| Formula | Space group | Case | Functional | Remark | Result | measured |
|---|---|---|---|---|---|---|
| NaNGeO | R3m | - | vdW-DF2 | doubtful: the cell is unstable against strain in DFT | elastic constant C11 36.47 GPa; elastic constant C12 15.41 GPa; elastic constant C13 19.18 GPa; elastic constant C33 92.10 GPa; elastic constant C44 -14.94 GPa | - |
| lead titanium oxide | P4mm | +1.5% equibiaxial strain in (001) | GGA-PBEsol | - | elastic constant C11 242.6 GPa; elastic constant C12 96.67 GPa; elastic constant C13 71.00 GPa; elastic constant C33 85.97 GPa; elastic constant C44 8.55 GPa | unstrained PbTiO3 (P4mm): C12 101 GPa (Brillouin scattering), C44 65.1 GPa (Brillouin scattering); unstrained PbTiO3 (perovskite, P4mm): C11 235 GPa (300 K, Brillouin scattering); unstrained PbTiO3 (tetragonal, P4mm): C13 70 GPa, C33 66 GPa |
| Zr2As2S | P-3m1 | - | PET-MAD-S 1.6 (machine-learned potential) | doubtful: the cell is unstable against strain in DFT | elastic constant C11 128.8 GPa; elastic constant C12 28.10 GPa; elastic constant C13 19.79 GPa; elastic constant C33 76.15 GPa; elastic constant C44 -24.24 GPa | - |
| RuZrN | P4/nmm | - | SevenNet-l3i5 (machine-learned potential) | doubtful: the cell is unstable against strain in DFT | elastic constant C11 142.9 GPa; elastic constant C12 148.1 GPa; elastic constant C13 81.99 GPa; elastic constant C33 248.4 GPa; elastic constant C44 39.43 GPa | - |
| AlMoWCu | F-43m | - | SevenNet-l3i5 (machine-learned potential) | - | elastic constant C11 179.4 GPa; elastic constant C12 180.3 GPa; elastic constant C44 61.25 GPa | - |
| AlPtTi2 | P4/mmm | - | GGA-PBEsol | doubtful: the cell is unstable against strain in DFT | elastic constant C11 124.0 GPa; elastic constant C12 201.4 GPa; elastic constant C13 132.9 GPa; elastic constant C33 216.7 GPa; elastic constant C44 63.93 GPa | - |
| rock salt lanthanum monoantimonide | Fm-3m | - | PET-OMAD-S (machine-learned potential) | - | elastic constant C11 129.9 GPa; elastic constant C12 27.89 GPa; elastic constant C44 -2.49 GPa; highest Γ-point phonon frequency of the simulation cell 108.3 cm⁻¹ | - |
| GaCuS2 | P3m1 | - | GGA-PBEsol | doubtful: the cell is unstable against strain in DFT | elastic constant C11 101.8 GPa; elastic constant C12 101.5 GPa; elastic constant C13 65.86 GPa; elastic constant C33 192.5 GPa; elastic constant C44 3.88 GPa | - |
| W3Ta | Pm-3m | - | GGA-PBEsol | doubtful: the cell is unstable against strain in DFT | elastic constant C11 -24.25 GPa; elastic constant C12 423.3 GPa; elastic constant C44 -175.5 GPa | - |
| SnGeSSe | R3m | +1.5% equibiaxial strain in (0001) | GGA-PBEsol | - | elastic constant C11 95.62 GPa; elastic constant C12 29.35 GPa; elastic constant C13 32.99 GPa; elastic constant C33 58.26 GPa; elastic constant C44 -111.9 GPa; elastic strain energy 2.702 meV per atom | - |
| NaNSe3 | R-3c | - | GGA-PBEsol | doubtful: the cell is unstable against strain in DFT | elastic constant C11 -13.67 GPa; elastic constant C12 70.29 GPa; elastic constant C13 13.57 GPa; elastic constant C33 21.02 GPa; elastic constant C44 6.19 GPa | - |
| NiTa3 | Pm-3m | - | MACE-MPA-0 (machine-learned potential) | doubtful: the cell is unstable against strain in DFT | elastic constant C11 156.0 GPa; elastic constant C12 171.7 GPa; elastic constant C44 63.08 GPa | - |
| Bi2Pb2Ca | P-3m1 | - | GGA-PBEsol | - | elastic constant C11 39.73 GPa; elastic constant C12 40.74 GPa; elastic constant C13 29.20 GPa; elastic constant C33 41.99 GPa; elastic constant C44 1.64 GPa | - |
| tetragonal strontium dicarbide | I4/mmm | - | GGA-PBEsol | - | elastic constant C11 89.59 GPa; elastic constant C12 32.57 GPa; elastic constant C13 15.19 GPa; elastic constant C33 196.2 GPa; elastic constant C44 -3.79 GPa | - |
| Zr | Fm-3m | - | PET-OMAD-S (machine-learned potential) | - | elastic constant C11 77.03 GPa; elastic constant C12 82.63 GPa; elastic constant C44 31.80 GPa | - |
| SbAl2P2As | P3m1 | - | PET-MAD-S 1.6 (machine-learned potential) | doubtful: the cell is unstable against strain in DFT | elastic constant C11 107.6 GPa; elastic constant C12 39.52 GPa; elastic constant C13 21.23 GPa; elastic constant C33 89.07 GPa; elastic constant C44 -23.59 GPa | - |
| PdCu2Sn | P-6m2 | - | PET-OMat-S (machine-learned potential) | doubtful: the cell is unstable against strain in DFT | elastic constant C11 97.24 GPa; elastic constant C12 128.0 GPa; elastic constant C13 81.66 GPa; elastic constant C33 148.1 GPa; elastic constant C44 28.47 GPa | - |
| calcium acetylide-I | - | under 10 GPa | GGA-PBEsol | - | elastic constant C11 159.1 GPa; elastic constant C12 82.56 GPa; elastic constant C13 23.43 GPa; elastic constant C33 368.1 GPa; elastic constant C44 -3.32 GPa | - |
| PbCdSe2 | P-4m2 | - | GGA-PBE | doubtful: the cell is unstable against strain in DFT | elastic constant C11 45.70 GPa; elastic constant C12 27.54 GPa; elastic constant C13 33.75 GPa; elastic constant C33 46.77 GPa; elastic constant C44 -11.28 GPa | - |
| Ni2In-type Mg2Sn | P63/mmc | - | PET-OMAD-S (machine-learned potential) | - | elastic constant C11 56.14 GPa; elastic constant C12 44.13 GPa; elastic constant C13 26.93 GPa; elastic constant C33 73.30 GPa; elastic constant C44 -2.15 GPa | - |
| NbW3 | Pm-3m | - | r²SCAN | doubtful: the cell is unstable against strain in DFT | elastic constant C11 -122.0 GPa; elastic constant C12 452.0 GPa; elastic constant C44 -258.5 GPa | - |
| δ-TiH2 | Fm-3m | - | GGA-PBEsol | doubtful: the cell is unstable against strain in DFT | elastic constant C11 127.9 GPa; elastic constant C12 163.3 GPa; elastic constant C44 -14.86 GPa | - |
| NaNCO | R3m | under 4 GPa | GGA-PBEsol | - | elastic constant C11 54.62 GPa; elastic constant C12 30.22 GPa; elastic constant C13 42.50 GPa; elastic constant C33 143.2 GPa; elastic constant C44 -15.10 GPa | - |
| Y2ScGaN4 | R-3m | on the lattice of Y2ScInN4 | PET-OMAD-S (machine-learned potential) | - | elastic constant C11 250.2 GPa; elastic constant C12 114.1 GPa; elastic constant C13 57.60 GPa; elastic constant C33 294.3 GPa; elastic constant C44 29.48 GPa | - |